* AgAuCu2Co2Sn2 (Pmmm), 1 + 1 superlattice: WC electronic density of states near the Fermi level (within about 0.4 eV) 0.673 states/eV per atom
* BaBi₂CaPt₄Sb₂ (P2₁/m, No. 11), superlattice period 2 + 2: r2SCAN meta-GGA D_calc 10.93 g cm⁻³, average nearest-neighbor distance ⟨dNN⟩ 2.784 Å, cell parameter a 4.932 Å, b-axis lattice constant 4.714 Å, lattice constant c 21.27 Å, conventional unit-cell parameter β 95.58 °
* AgFeY₂ (P4/mmm, No. 123): PET-OMat-S (machine-learned potential) bulk modulus B 71 GPa
* BiOSbSr₄ (I4mm, No. 107): HSE06 hybrid DFT D_calc 5.270 g cm⁻³, average nearest-neighbor distance ⟨dNN⟩ 2.882 Å, cell parameter a 4.986 Å, lattice constant c 17.67 Å, average nearest-neighbor distance for strontium atoms 2.720 Å
* Co₄Ir (C2/m, No. 12): r2SCAN meta-GGA (remark: doubtful: it includes the strain energy of another functional's geometry) formation enthalpy 0.04 eV/atom
* CrFeIrPt (Pmm2, No. 25), superlattice period 2 + 2: BEEF-vdW (remark: not the ground state) total magnetic moment per atom 1.43 μB/atom
* Cd3Hg3S4Se2 (P1), 1 + 1 superlattice: DFT (PBEsol) bulk modulus B 58 GPa
* MgO (Fm3̄m, No. 225): PBEsol0 calculated band-gap energy 7.43 eV [experimental value: band gap 7.7 eV (approximate)]
* NbPt3 (I4/mmm): PET-MAD-S 1.6 (machine-learned potential) bulk modulus B 210 GPa
* Al₂YZn₂ (P4/nmm, No. 129): PET-MAD-S 1.6 (machine-learned potential) volume per atom 18.2 Å^3/atom
* B₂Ir₃Pu (P6/mmm, No. 191): DFT (PBEsol) D_calc 17.69 g cm⁻³, average nearest-neighbor distance ⟨dNN⟩ 2.293 Å, cell parameter a 5.619 Å, lattice constant c 2.892 Å, average distance from Ir to its 4 nearest neighbors 2.173 Å
* ordered Rb₀.₅K₀.₅O (C2/m, No. 12), superlattice period 2 + 2: WC formation enthalpy -1.28 eV/atom
* AuCu₂Fe₂NiPt₂ (P4̄m2, No. 115), superlattice period 2 + 2: PBEsol+DMFT largest lasting magnetic moment of any d shell in the paramagnetic regime 2.778 Bohr magnetons, largest instantaneous d-electron local moment 2.913 Bohr magnetons
* ordered Hf₀.₅Ti₀.₅Ag (P2₁/m, No. 11), superlattice period 4 + 4: DFT-LDA (remark: doubtful: it includes the strain energy of another functional's geometry) formation enthalpy -0.10 eV/atom
* PtSe₂ (R3̄m, No. 166): rev-vdW-DF2 volume per atom 22.8 Å^3/atom [experimental value: PtSe2 (P-3m1): volume 20.18 Å³/atom (diffraction)]
* Cu2GeTeSe2 (Cmc21): HSE06 hybrid DFT calculated band-gap energy 0.76 eV
* Pt4CoNi (P4/nmm): r2SCAN meta-GGA total magnetic moment per atom 0.75 μB/atom
* RuN2 (Pnnm): HSE06 hybrid DFT volume per atom 8.8 Å^3/atom
* Nb5V5Pd2 (Pmmm), 1 + 1 superlattice: r2SCAN meta-GGA volume per atom 15.7 Å^3/atom
* BaLa₂N₂O₂Sr (R3m, No. 160), superlattice period 1 + 1: HSE06 hybrid DFT formation enthalpy -2.03 eV/atom
* Co4Ag2AlSn (P4/mmm), 1 + 1 superlattice: MACE-MPA-0 (machine-learned potential) (remark: doubtful: it relaxed to a cell whose proportions differ from the given one's by over 8%) formation enthalpy 0.17 eV/atom
* CdHgTe2 (P3m1), 1 + 1 superlattice: Stillinger-Weber (force field) Hill shear modulus 17.09 GPa, E_VRH 45.21 GPa, Hill-averaged Poisson ratio 0.323, speed of sound (longitudinal, polycrystalline) 3.059 km s⁻¹, S-wave velocity of the polycrystalline material 1.566 km s⁻¹, Debye temperature from elastic constants 161.5 K
* BCSc₆ (P2/m, No. 10), superlattice period 1 + 1: DFT (PBEsol) formation enthalpy -0.12 eV/atom
* Ag₄Pd (Immm, No. 71): HSE06 hybrid DFT calculated band-gap energy 0.00 eV
* Cu3In (I4/mmm): PET-OMAD-S (machine-learned potential) volume per atom 13.6 Å^3/atom
* CuFeO₄Sr₂ (C2/m, No. 12), superlattice period 2 + 2: DFT (PBEsol) (remark: not the ground state) total magnetic moment per atom 0.38 μB/atom
* CrFeIr₂ (Pmm2, No. 25): RPA@PBEsol (remark: doubtful: it includes the strain energy of another functional's geometry) formation enthalpy -0.17 eV/atom
* AlGaSSe₂ (Imm2, No. 44), superlattice period 1 + 1: r2SCAN meta-GGA formation enthalpy -0.88 eV/atom
* AgCo₂Rh₂Ru (Pmm2, No. 25), superlattice period 1 + 1: DFT (PBEsol) calculated band-gap energy 0.00 eV
* ordered MoAs₀.₅P₀.₅ (Pmm2, No. 25), superlattice period 3 + 3: PBEsol+DMFT largest lasting magnetic moment of any d shell in the paramagnetic regime 0.089 Bohr magnetons, largest instantaneous d-electron local moment 1.743 Bohr magnetons, quasiparticle mass renormalization 1.104
* TlInSn2Bi2 (Pm), 1 + 1 superlattice: DFT (PBEsol) (remark: doubtful) electronic density of states near the Fermi level (within about 0.4 eV) 0.477 states/eV per atom
* CCuInTbY (Pmm2, No. 25), superlattice period 2 + 2: HSE12s total magnetic moment per atom 1.26 μB/atom